We ran GGA-PBE on CuPt-type In0.5Ga0.5As (remark: without LO-TO splitting) and found that its highest zone-center phonon frequency is 234 cm-1. We ran MACE-MPA-0 (machine-learned potential) on In5GaNAs5 in No. 8 (remark: without LO-TO splitting) and found that its highest zone-center phonon frequency is 448 cm-1. When ordered InSe0.5S0.5 in No. 187 is calculated with LDA (remark: without LO-TO splitting), the highest zone-center phonon frequency is 285 cm-1. When rock-salt ScN in No. 225 is calculated with WC (remark: without LO-TO splitting), the highest zone-center phonon frequency is 309 cm-1. In the lab, ScN (Fm-3m) shows a highest zone-centre phonon of 340.7 cm⁻¹ (film, spectroscopic ellipsometry). We ran PET-OMat-S (machine-learned potential) on NiAgCu4Al2 in No. 160 (remark: without LO-TO splitting) and found that its highest zone-center phonon frequency is 295 cm-1. We ran GGA-PBEsol on CsCl-type TiRu (remark: without LO-TO splitting) and found that its highest zone-center phonon frequency is 231 cm-1. We ran PET-OMAD-S (machine-learned potential) on an isolated sheet of InTe (remark: without LO-TO splitting) and found that its highest zone-center phonon frequency is 200 cm-1. When cubic BaTiO3 in No. 221 is calculated with GGA-PBEsol (remark: without LO-TO splitting), the highest zone-center phonon frequency is 467 cm-1. As measured, BaTiO3 (P4mm) has a highest zone-centre phonon of 515 cm⁻¹ (single crystal, Raman).